Computed values

1. rutile chromium(IV) oxide (#136): DFT-PBEsol density of states within about 0.2 eV of the Fermi energy 0.258 states/eV per atom, DOS spin polarization near EF 100 %, largest local spin magnetic moment μ_spin 1.994 μB
2. B33 NiZr (#63): DFT (LDA) density of states within about 0.2 eV of the Fermi energy 0.693 states/eV per atom, average electron speed at the Fermi level 3.143 10⁵ m/s
3. AgAu₅, (110)-oriented film, parent-cubic {210} orientation, with a thickness of about 8 Å: DFT (r2SCAN) density of states within about 0.2 eV of the Fermi energy 0.287 states/eV per atom
4. orthorhombic BaLi₂Si (#59), (100) slab, 7.0 Å slab: PW91 density of states within about 0.2 eV of the Fermi energy 0.540 states/eV per atom
5. ordered In₀.₂₅Al₀.₇₅, (0001)-oriented film, ~8 Å thick, outermost In replaced by Cd: DFT-PBEsol (remark: doubtful) density of states within about 0.2 eV of the Fermi energy 0.562 states/eV per atom
6. orthorhombic ZrHfCN (#31), (100) slab, 9.7 Å slab: DFT-PBEsol density of states within about 0.2 eV of the Fermi energy 0.460 states/eV per atom
7. hexagonal TaGeC₂ (#186), (10-10) slab, 14.1 Å slab: DFT-PBE density of states within about 0.2 eV of the Fermi energy 0.232 states/eV per atom
8. orthorhombic manganese monophosphide: DFT (LDA) density of states within about 0.2 eV of the Fermi energy 0.511 states/eV per atom, DOS spin polarization near EF -50.98 %, largest local spin magnetic moment μ_spin 1.611 μB; vs observed: ordered moment = 1.29 μB (for Mn)
9. delta-hafnium(III) nitride, (001) slab, 4.5 Å slab: WC density of states within about 0.2 eV of the Fermi energy 0.472 states/eV per atom
10. TiVSi4 (P2/c), (010) surface, 16.9 Å film: DFT-PBEsol density of states within about 0.2 eV of the Fermi energy 0.644 states/eV per atom
11. rhombohedral nickel monoaluminide (#166), (11-20) slab, 8.2 Å slab: optB88-vdW density of states within about 0.2 eV of the Fermi energy 0.583 states/eV per atom
12. fcc metallic silver: rVV10 density of states within about 0.2 eV of the Fermi energy 0.261 states/eV per atom, average electron speed at the Fermi level 14.28 10⁵ m/s